- zincblende gallium mononitride, uniaxial strain ε = -0.8% along [110]: PET-OMat-S+D3(BJ) (machine-learned potential) volume 11 Å³ per atom [experiment: unstrained GaN (P63mc): volume = 11.52 Å³/atom (diffraction)]
- La2YLi3O6 (space group C2/m, no. 12): SevenNet-l3i5 (machine-learned potential) volume 17 Å³ per atom
- C5H5BrNO4Re (space group P-1), at 2 GPa: r2SCAN+D3(BJ) volume 11 Å³ per atom [experiment: C5H5BrNO4Re (P-1) at ambient pressure: volume = 12.58 Å³/atom (293 K, diffraction)]
- strontium dichloride (space group P63/mmc, no. 194): HSE06 volume 26 Å³ per atom [experiment: SrCl2 (Fm-3m): volume = 28.30 Å³/atom (diffraction)]
- Mo2PtS6 (space group C2/m, no. 12), at p = 6 GPa: r2SCAN+D3(BJ) volume 17 Å³ per atom
- AsSeF (space group P63mc, no. 186): BLYP (remark: doubtful: it relaxed to a cell whose proportions differ from the given one's by over 8%) volume 25 Å³ per atom
- LaAu7O12 (space group Im-3, no. 204): PBEsol volume 12 Å³ per atom
- In3Ag2Co2Sb3 (space group P3m1, no. 156), uniaxial strain ε = -2.4% along [1-100]: PBEsol volume 21 Å³ per atom